r2SCAN predicts that the (112̄0) surface plane of VTaC in P3m1 (thickness t = 7.6 Å) has an electronic density of states near the Fermi level (within about 0.2 eV) of 0.692 states/eV per atom.
r2SCAN+SOC predicts that ordered RuP₀.₅Sb₀.₅ in Pmn2₁ has an electronic density of states near the Fermi level (within about 0.2 eV) of 0.507 states/eV per atom.
PBEsol predicts that the (001) surface plane of TiO₂(B) in C2/m (thickness t = 12.7 Å) (remark: doubtful: it includes the strain energy of another functional's geometry) has a surface energy γ of 0.59 J/m². Measurements on TiO2 (rutile, P42/mnm) find a mean surface energy of 2.2 J/m² (surface enthalpy).
SevenNet-0 (machine-learned potential) gives an Ag dopant on a Fe site in skutterudite FeSb₃ (sublattice concentration 1/8) a ΔE_sub of 0.74 eV.
PBE gives the (110) surface plane of ordered Ge₀.₅Si₀.₅O₂ in C222₁ (thickness t = 5.1 Å) a surface energy γ of 0.54 J/m².
PBEsol gives a (001)-oriented slab of PtAs₂ (ca. 11 Å thick, outermost arsenic exchanged for bismuth) an average nearest-neighbor distance of 2.529 Å, a geometric thickness (center to center of the outermost atoms) of 9.522 Å and a separation between a replacement atom and the closest atom in the rest of the thin film of 2.745 Å.
PBEsol predicts that ordered In₀.₇₅Al₀.₂₅As in Pm has a mass density of 5.202 g/cm³, an average nearest-neighbor distance of 2.555 Å, a cell length a of 7.306 Å, a unit-cell edge length b of 4.224 Å, a c-axis lattice parameter of 13.88 Å and a conventional-cell β of 90.02 °.
MACE-MPA-0 (machine-learned potential) predicts that the (001) surface of Ba2SnO4 in I4/mmm (6.7 Å film) has a surface energy γ of 0.52 J/m².
LDA gives In₂Si₂O₇ in C2/m an E_f of -2.62 eV atom⁻¹.
rev-vdW-DF2 predicts that Ge₃Si₅C₅Sn₃ in Pm has an electronic density of states near the Fermi level (within about 0.4 eV) of 0.168 states/eV per atom.
LDA gives an ultrathin sheet of r-BN in R3m (1-layer-thick film) an E_vac − E_CBM of 1.71 eV. Measurements on BN (cubic, F-43m) find an electron affinity of -0.3 eV.
PBE gives a vanadium dopant on a Mo site in Al₅CoMoTi in P4/mmm (sublattice concentration 1/4) a cell length a of 3.744 Å, a c-axis lattice parameter of 8.377 Å, an average distance from the dopant site to its 12 nearest neighbors of 2.770 Å and a relative change in volume per atom of -0.192 %.
r2SCAN+SOC gives Rh₂ThSi₂ in I4/mmm an electronic density of states near the Fermi level (within about 0.2 eV) of 0.495 states/eV per atom.
LAK gives the neutral C vacancy in Hf₄C₃N in Pm3̄m (32-site supercell) an electronic density of states near the Fermi level (within about 0.4 eV) of 0.171 states/eV per atom.
MS2 gives the (112̄0) surface plane of ordered LiTa₀.₅Nb₀.₅O₃ in R3̄ (thickness t = 10.4 Å) (remark: doubtful: the cells may differ in a second way, such as a distortion that only some of them made, so their differences needn't come from the stated change) an E_vac − E_CBM of 3.58 eV.
PBE gives the (112̄0) surface plane of Al₂GaP₃ in P3m1 (thickness t = 5.8 Å) an ionization potential of 5.58 eV.
PBE predicts that the (100) surface of CoAuSi2 in Pmn21 (10.5 Å film) has an electronic density of states near the Fermi level (within about 0.2 eV) of 0.520 states/eV per atom.
PET-OMAD-S (machine-learned potential) gives the neutral B interstitial in CuZrSi₂ in P4/nmm (32-atom supercell, -1% in-plane biaxial strain, (001)-oriented in the ordered crystal's frame, pure-element reservoirs) an E_f of 0.78 eV.
PBE+D3(BJ) gives SnZnO₃ in C2/m a computed bandgap of 0.64 eV. As measured, SnZnO3 (R-3) has a band gap of 3.7 eV (powder, optical absorption).
SCAN predicts that Ag4OF in P2/m (remark: doubtful: it includes the strain energy of another functional's geometry) has an alloy formation enthalpy from the P3̄m1 parent compounds Ag₂F and Ag₂O of -14.85 meV per atom.
SevenNet-l3i5 (machine-learned potential) gives SnMnSr₂O₆ in P3̄m1 a C44 of 0.57 GPa, a highest phonon frequency at q = 0 for the cell used in the calculation of 637.3 cm-1 and a Poisson's ratio (Hill) of 0.380.
PBE gives NiPdGeSi in Pmn2₁ a cell length a of 3.477 Å, a unit-cell edge length b of 5.535 Å, a c-axis lattice parameter of 6.016 Å, a mass density of 7.626 g/cm³, an average nearest-neighbor distance of 2.391 Å and a minimum interatomic distance of 2.349 Å.
PBE gives a (010)-oriented slab of NiPtGe₂ (about 11 Å thick, orientation given in the ordered crystal's axes, with aluminum in place of the outermost germanium) (remark: doubtful) an electronic density of states near the Fermi level (within about 0.2 eV) of 0.419 states/eV per atom.
LDA gives the (100) surface plane of Si₂CGe in Pmn2₁ (thickness t = 5.2 Å) an E_vac − EF of 5.01 eV.
LDA gives the (100) surface plane of InCr₂ in I4/mmm (thickness t = 9.0 Å) (remark: doubtful: it includes the strain energy of another functional's geometry) a surface energy γ of 2.11 J/m².
rev-vdW-DF2 predicts that an ultrathin sheet of ordered W₀.₅Mo₀.₅S₂ in Pmmn (1-layer-thick film) has an ionization potential of 6.03 eV.
r2SCAN gives tetragonal SnO an electronic density of states near the Fermi level (within about 0.4 eV) of 0.039 states/eV per atom.
r2SCAN predicts that the (010) surface plane of ZnPd₄Mn in P2₁/m (thickness t = 8.3 Å) (remark: not the ground state) has a computed bandgap of 0.00 eV.
LDA gives LaSi₂NbO₈ in I4̄m2 a bulk modulus B of 201 GPa.
PBE predicts that the neutral C vacancy in Zr₄CN₃ in R3̄m (32-atom host supercell, chemical potentials taken from the elemental phases) has an E_f of 1.71 eV.
PBE predicts that cubic ScF₃ has a cell length a of 4.062 Å. As measured, it has a = 4.01 Å (cubic, A-site-vacant perovskite).
HSE06@PBE predicts that thortveitite-type Mg₂As₂O₇ has a computed bandgap of 5.41 eV.